First-principles data

Formula; Symmetry; Case; expt.; Theory; Remark; Result
AlB₅As₆; P6̄m2; -; -; PBE+D3(BJ); -; "theoretical density 3.846 g/cm^3; mean nearest-neighbor separation 2.035 angstrom; cell parameter a 3.524 angstrom; average distance from the As site to its 3 nearest neighbors 2.035 angstrom"
CdZnSeTe; R3m; under uniaxial strain of +1.5% in the [11̄00] direction; -; RPBE; -; computed VBM–CBM gap 0.9 eV
zinc sulfide; F4̄3m; using the ZnSe cell parameters; unstrained ZnS (sphalerite, F-43m): band gap 3.54 eV (298 K); GGA-PBE; -; computed VBM–CBM gap 1.6 eV
HfSSe; P3m1; at 2 GPa; -; optB88-vdW; without LO-TO splitting; highest optical phonon frequency at Γ 300 cm^-1
strontium titanate; P4mm; -; SrTiO3 (Pm-3m): volume 11.91 Å³/atom (diffraction); rigid-ion Morse (force field); doubtful; atomic volume 12 Å³/atom
SiGe₅; I4̄m2; at 1.5 GPa; -; rev-vdW-DF2; -; atomic volume 22 Å³/atom
BaLi2S2; P-3m1; -; -; GGA-PBEsol; -; atomic volume 22 Å³/atom
Cu₆SeS₅; P3m1; at 1.5 GPa; -; revPBE+D3(BJ)+SOC; -; mean density of states in a window of roughly ±0.4 eV centred on E_F 0.330 states/eV per atom
Ni; Fm-3m; -; shear modulus 73 GPa (approximate, sample dependent), Young's modulus 210 GPa (fcc), C11 245 GPa (single crystal, 300 K); GGA-PBEsol; -; "mean density of states in a window of roughly ±0.2 eV centred on E_F 1.655 states/eV per atom; mean Fermi speed 2.867 10⁵ m/s; spin polarisation in the vicinity of the Fermi level -79.80 %; polycrystalline shear modulus in the Voigt-Reuss-Hill approximation 109.9 GPa; E_Hill 284.6 GPa; elastic stiffness constant C11 322.6 GPa"
ZnPb₂; I4/mcm; -; -; GGA-PBE; -; computed VBM–CBM gap 0.0 eV
SnCN₂H₅Cl₃; Amm2; -; -; GGA-PBEsol; -; "theoretical density 2.366 g/cm^3; mean nearest-neighbor separation 1.547 angstrom; cell parameter a 5.950 angstrom; lattice constant b 8.288 angstrom; cell length c 7.689 angstrom; mean distance between the Cl site and its first-shell neighbors 2.804 angstrom"
germanium; -; ultrathin sheet; -; GFN1-xTB (tight binding); -; "mean density of states in a window of roughly ±0.2 eV centred on E_F 0.112 states/eV per atom; average two-dimensional elastic modulus E_2D 48.55 N/m"
KLaSn₂Te₆; P4/mmm; -; -; GGA-PBEsol; doubtful; mean density of states in a window of roughly ±0.2 eV centred on E_F 0.417 states/eV per atom
Zn₂SnSiO₆; R3; -; -; MACE-MPA-0 (machine-learned potential); -; "elastic stiffness constant C11 287.8 GPa; elastic stiffness constant C12 123.7 GPa; elastic stiffness constant C13 51.55 GPa; elastic stiffness constant C33 186.8 GPa; elastic stiffness constant C44 4.67 GPa"
wurtzite aluminum phosphide; P6₃mc; (0001) biaxial strain, ε = -1%; -; GGA-PBEsol; without LO-TO splitting; highest optical phonon frequency at Γ 442 cm^-1
GePbCSn; Pmm2; -; -; GGA-PBEsol; -; "theoretical density 7.395 g/cm^3; mean nearest-neighbor separation 2.348 angstrom; cell parameter a 3.571 angstrom; lattice constant b 4.245 angstrom; cell length c 6.082 angstrom; average distance from the Pb site to its 2 nearest neighbors 2.389 angstrom"